Q: What does DFT-PBE give for trigonal HfVSe4 in P-3m1, No. 164 (+2% equibiaxial strain in (0001), other strain components zero)?
A: The near-Fermi-level density of states (DOS, window half-width ≈ 0.4 eV) is 0.466 states/eV per atom, the spin polarization around the Fermi energy is 69.98 % and the highest spin moment of any atom is 1.643 μB.

Task: estimate the DFT-PBEsol result for CoPtNiSi6 in P3m1.
Answer: cell volume per atom 13.7 Å^3/atom

Q: What does DFT-PBEsol give for orthorhombic PtIrSi2 in Pmn2_1, No. 31?
A: The density ρ is 12.73 g/cm³, the avg. NN distance rNN is 2.403 Å, the length of lattice vector a is 3.542 Å, the b-axis lattice constant is 5.424 Å, the c-axis length is 6.024 Å and the average of the 10 shortest interatomic distances from the Ir site is 2.641 Å.

Task: estimate the GFN1-xTB (tight binding) result for orthorhombic Mo3VS8 in Imm2, No. 44 (+1% [001] uniaxial strain) (remark: doubtful: it relaxed to a cell whose proportions differ from the given one's by over 8%).
Answer: cell volume per atom 17.3 Å^3/atom

Task: estimate the HSEsol result for a sheet of WMoS4 (+0.75% biaxial strain in its plane).
Answer: computed lowest direct bandgap 2.314 eV

Task: estimate the CHGNet 0.3.0 (machine-learned potential) result for orthorhombic WPt in Pmma, No. 51 ((100)-plane biaxial strain: -3%).
Answer: strain energy Es 34.22 meV per atom and mean biaxial stress (tension positive) -12.53 GPa

Task: estimate the DFT-r2SCAN result for trigonal Ga3AlIn2N6 in P31m, No. 157.
Answer: computed lowest direct bandgap 1.658 eV

Q: What does DFT-PBEsol give for hexagonal La2O3 ((0001)-plane biaxial strain: -2%)?
A: The perpendicular strain ε⊥ along the (0001) normal is 2.566 %.

Task: estimate the LAK result for Sc2In2AlN5 in R3m.
Answer: computed lowest direct bandgap 2.282 eV

Task: estimate the PET-OMat-S (machine-learned potential) result for GaAlNAs in Cm (Cm order with 58% unlike pairs).
Answer: cell volume per atom 16.5 Å^3/atom

Q: What does AM05 give for tetragonal LaBiAl2O6 in I-42m, No. 121 (remark: doubtful: it includes the strain energy of another functional's geometry)?
A: The enthalpy of formation is -2.71 eV per atom.

Task: estimate the rev-vdW-DF2 result for WMoSSe3 in P3m1.
Answer: cell volume per atom 19.9 Å^3/atom

Task: estimate the SevenNet-0+D3(BJ) (machine-learned potential) result for 2H-SnS2 in P-3m1, No. 164 ((0001)-plane biaxial strain: +2.4%).
Answer: strain energy Es 10.08 meV per atom and mean biaxial stress (tension positive) 2.867 GPa

Task: estimate the SevenNet-0 (machine-learned potential) result for w-AlN (with the lattice vectors of GaN) (remark: without LO-TO splitting).
Answer: highest phonon wavenumber at q = 0 (without LO–TO splitting) 634 cm-1
Measurements on AlN (F-43m) find a highest zone-centre phonon of 646 cm⁻¹ (film, infrared spectroscopic ellipsometry).

Task: estimate the DFT-PBE result for zinc-blende BeS in F-43m (-3% uniaxial strain along [001], other dimensions held).
Answer: hole conductivity effective mass (directional harmonic mean) 0.452 m_e, strain energy Es 6.599 meV per atom and uniaxial normal stress (compression negative) -4.852 GPa

Q: What does DFT-PBEsol give for hexagonal SiSe2 in P6_222, No. 180?
A: The cell volume per atom is 31.4 Å^3/atom.
Experimentally, SiSe2 (Ibam) has a volume of 28.28 Å³/atom (diffraction).